| Compound | Symmetry | System | Functional | Remark | Result | expt. |
|---|---|---|---|---|---|---|
| LaAgTiO₄ | P4/nmm, no. 129 | at 12 gigapascals | B1WC | - | computed minimum vertical band gap 3.934 eV | - |
| Li₄Sr₄Bi₃Sb | I4mm, no. 107 | - | GLLB-SC | - | computed minimum vertical band gap 1.690 eV | - |
| Ag₂Sb₂MnSe₆ | C2/m, no. 12 | - | MACE-MPA-0 (machine-learned potential) | without LO-TO splitting | highest phonon wavenumber at q = 0 (without LO–TO splitting) 213 cm⁻¹ | - |
| calcium zirconate | R3̄c, no. 167 | - | GGA-PBEsol | - | lowest Γ-point phonon frequency excluding acoustic modes (imaginary reported as negative) -139.0 cm⁻¹ | - |
| Ru₉O₁₀ | P1̄, no. 2 | - | GGA-PBEsol | - | bulk modulus K 203 GPa | - |
| BaAl2O4 | P6322 | +2.4% uniaxial strain along [0001] | B3PW91 | - | computed minimum vertical band gap 6.119 eV | BaAl2O4 (P63): optical gap 6.5 eV (roughly, at 10 K, by ultraviolet excitation spectroscopy, on a powder) |
| MgScRhPt | F-43m | - | HSE | without LO-TO splitting | highest phonon wavenumber at q = 0 (without LO–TO splitting) 303 cm⁻¹ | - |
| Cd₃PbSe₄ | Pm3̄m, no. 221 | - | GGA-PBEsol | - | lowest Γ-point phonon frequency excluding acoustic modes (imaginary reported as negative) 37.16 cm⁻¹ | - |
| Zn2SiS4 | I-42d | - | SevenNet-0 (machine-learned potential) | - | ΔEf -0.65 eV atom⁻¹ | - |
| Pt₅NiCu₄ | P4/mmm, no. 123 | - | PET-OMat-S (machine-learned potential) | - | atomic volume 13.7 Å3/atom | - |
| LaCu₅ | F4̄3m, no. 216 | - | vdW-DF-C09 | - | ΔEf -0.10 eV atom⁻¹ | LaCu5 (P6/mmm): formation enthalpy -75.7 kJ/mol (298 K) |
| TiIr₂ | Pnma, no. 62 | - | GGA-PBEsol | - | bulk modulus K 289 GPa | - |